DFT results

Compound  Space group  System  experiment  Theory  Remark  Result
cubic Hf₃InN₄  Pm-3m  -  -  DFT-PBE  -  bulk modulus 225 GPa
chalcopyrite AgGaSe₂  -  -  C11 80.1 GPa (inelastic neutron scattering), C12 51.6 GPa (inelastic neutron scattering), C13 52.6 GPa (inelastic neutron scattering)  DFT-r2SCAN  -  shear modulus (Hill average) 15.31 GPa; Young's modulus (Hill average) 42.23 GPa; elastic constant C11 77.20 GPa; elastic constant C12 51.05 GPa; elastic constant C13 50.87 GPa
InGa2As3  C222  -  -  DFT-PBEsol  -  density 5.420 g/cm³; mean distance to the nearest neighbour 2.489 Å; lattice constant a 5.799 Å; lattice constant b 17.40 Å; lattice constant c 5.817 Å
hexagonal Ag₂In  P6₃/mmc  -  -  DFT-PBE  -  density 9.294 g/cm³; mean distance to the nearest neighbour 2.833 Å; lattice constant a 4.829 Å; lattice constant c 5.849 Å; mean distance from the Ag site to its first shell of neighbours 3.069 Å
tetragonal RuMnAl₂  P4/mmm  -  -  RPBE  doubtful  magnetic moment 0.63 μB per atom
PtCo7Ge7Si  Cm  -  -  RPBE  -  density of states within about 0.4 eV of the Fermi level 0.569 states/eV per atom
Ni2PI  P3m1  -  -  MACE-MPA-0 (machine-learned potential)  doubtful: it relaxed to a cell whose proportions differ from the given one's by over 8%  formation energy -0.09 eV per atom
cubic In₂PAs  F-43m  -  -  GFN1-xTB (tight binding)  -  bulk modulus 60 GPa
B2 FeSi  -  -  FeSi (FeSi type, P213): density 6.171 g/cm³ (X-ray); FeSi (Pm-3m): a = 2.77 Å (film, X-ray diffraction)  DFT-PBEsol  -  density 6.849 g/cm³; mean distance to the nearest neighbour 2.364 Å; lattice constant a 2.730 Å; mean distance from the Fe site to its 8 nearest neighbours 2.364 Å
Mo₂SeS₃  -  2D slab, ε = +1.6% along the shortest lattice translation, zero transverse strain  -  PW91  -  electron effective mass 0.47 electron masses
SnBi₂Te₄  -  2D slab  -  DFT-PBEsol  -  electron affinity 4.38 eV
TiMo3CN3  P3m1  -  -  DFT-r2SCAN  -  formation energy -0.78 eV per atom
MgHgO2  Cm  -  -  DFT-PBE  -  formation energy -1.36 eV per atom
Ni3Cu  R-3m  -  -  EAM (force field)  -  volume 11.2 Å³ per atom
hexagonal InN  P-6m2  -  InN (P63mc): volume 15.39 Å³/atom (diffraction)  DFT-PBEsol  -  volume 13.0 Å³ per atom
rhombohedral Li₂TaNbS₆  R3  -  -  PBEsol0  -  calculated smallest direct gap 2.158 eV